DFT results

WMoTe4, sheet / r²SCAN / electron affinity: 3.8 eV
Ge4S5Te3 in Pm / PBE+D3(BJ) / energy of formation: -0.2 eV per atom
Mn2TeO6 in P42/mnm, -3% uniaxial strain along [110] / GGA-PBEsol / lattice constant a: 4.490 Å / lattice constant c: 9.191 Å / density: 5.979 g/cm³ / mean distance to the nearest neighbour: 1.919 Å / shortest distance from Mn to its first shell of neighbours: 1.887 Å / longest distance from Mn to its first shell of neighbours: 1.946 Å [measured: unstrained Mn2TeO6 (trirutile, P42/mnm): a = 4.608, c = 9.114 Å (powder, X-ray diffraction), density = 5.69 g/cm³ (powder, 293 K, pycnometry)]
CeO in Fm-3m, -1% biaxial strain in the (111) plane / GGA-PBEsol (remark: without LO-TO splitting) / top optical phonon: 385 cm⁻¹
Cu / GGA-PBEsol / lattice constant a: 3.578 Å / density: 9.217 g/cm³ / mean distance to the nearest neighbour: 2.530 Å [measured: a = 3.61 Å (cubic), density = 8.96 g/cm³ (cubic, 298 K)]
Cu2NF in P-4m2, -2.4% biaxial strain in the (001) plane, other dimensions held / PET-MAD-S 1.6 (machine-learned potential) / energy relative to the unstrained cell: 9.296 meV/atom / mean in-plane stress, positive in tension: -5.704 GPa
MnFePtNi5 in Immm / LDA / density of states within about 0.2 eV of the Fermi level: 0.860 states/eV per atom / spin polarisation near the Fermi level: -26.00 % / largest spin moment on one atom: 3.039 μB
rock-salt InAs in Fm-3m / r²SCAN / volume: 23 Å³ per atom [measured: InAs (F-43m): volume = 27.79 Å³/atom (diffraction)]
Cs2SeBr6 in Fm-3m, -1.2% uniaxial strain along [111] / HSE06@PBE / calculated band gap: 2.5 eV
NbMnCoTl in F-43m / GGA-PBEsol (remark: not the ground state) / density: 11.51 g/cm³ / mean distance to the nearest neighbour: 2.681 Å / lattice constant a: 6.191 Å / mean distance from the Tl site to its 8 nearest neighbours: 2.681 Å
ordered In0.25Ga0.75Se0.5S0.5 in P3m1, +3% biaxial strain in the (0001) plane, other dimensions held / HSE06@PBE / calculated smallest direct gap: 1.119 eV
CdGe2I6 in P-3m1 / r2SCAN+rVV10 / volume: 36 Å³ per atom
TaP in P-62m / vdW-DF-cx / density of states within about 0.2 eV of the Fermi level: 0.353 states/eV per atom
Ag2SnHfO4 in Cm / rev-vdW-DF2 / volume: 13 Å³ per atom
GeHf5N8 in I-4 / LDA / volume: 12 Å³ per atom
GaY2BN4 in Pm / GGA-PBEsol / volume: 12 Å³ per atom
MoRu4 in P-6m2, +1% biaxial strain in the (0001) plane / PET-OMat-S (machine-learned potential) / volume: 14 Å³ per atom
LaScIn2O6 in P-3m1 / MACE-MPA-0+D3(BJ) (machine-learned potential) / bulk modulus: 145 GPa
NbWTe4 in Cm / RPBE (remark: doubtful: it includes the strain energy of another functional's geometry) / energy of formation: -0.2 eV per atom
K4ZnP2 in R-3m / GGA-PBE (remark: doubtful) / mean electronic relative permittivity: 4.686 / long-wavelength refractive index (mean over directions): 2.165
beta-Fe2PO5, -0.5% uniaxial strain along [110] / r²SCAN / largest spin moment on one atom: 3.899 μB / energy relative to the unstrained cell: 0.200 meV/atom / uniaxial stress, positive in tension: -1.034 GPa [measured: unstrained Fe2PO5 (Pnma): ordered moment = 4.22 μB (for Fe, the larger of two iron sites, at 12.1 K)]
CaMg4La in F-43m / GGA-PBE / volume: 28 Å³ per atom
B2 AlRu in Pm-3m / GGA-PBE / volume: 14 Å³ per atom [measured: volume = 13.39 Å³/atom (diffraction)]
Ge2SSe in P21/m, +2.4% biaxial strain in the (001) plane / LDA / hole mass (harmonic mean over directions): 0.498 m_e / energy relative to the unstrained cell: 7.541 meV/atom / mean in-plane stress, positive in tension: 2.293 GPa
As2Se3 in C2/m, -2% uniaxial strain along [001] / CHGNet 0.3.0+D3(BJ) (machine-learned potential) (remark: doubtful: it relaxed to a cell whose proportions differ from the given one's by over 8%) / energy relative to the unstrained cell: 0.332 meV/atom / uniaxial stress, positive in tension: -0.195 GPa
Co2NiAg in P3m1, -1% uniaxial strain along [0001] / GGA-PBEsol / mean transverse strain: 0.231 %
HgS in P3221 / PET-OMAD-S (machine-learned potential) (remark: without LO-TO splitting) / top optical phonon: 329 cm⁻¹ [measured: highest zone-centre phonon = 347.6 cm⁻¹ (cinnabar, powder, Raman spectroscopy)]
ordered SnS0.25Se0.75 in Pm / rev-vdW-DF2 / density: 5.794 g/cm³ / mean distance to the nearest neighbour: 2.733 Å / lattice constant b: 4.136 Å / lattice constant c: 11.55 Å / β of the conventional cell: 90.10 ° / mean distance from the Sn site to its 3 nearest neighbours: 2.765 Å
NiCu2Zn in P4/mmm / MS2 / volume: 11 Å³ per atom [measured: volume = 12.01 Å³/atom (diffraction)]
Fe2PtPd9 in P4/mmm, on the lattice of Fe2PtNi9 / r²SCAN / net moment: 0.8 μB per atom
CuInO2 in P4mm, at 4 GPa / GGA-PBEsol / density of states within about 0.2 eV of the Fermi level: 0.294 states/eV per atom / mean Fermi velocity: 5.673 10⁵ m/s
Pt3Fe3Co2 in P-4m2 / LDA (remark: doubtful: it includes the strain energy of another functional's geometry) / energy of formation: 0.0 eV per atom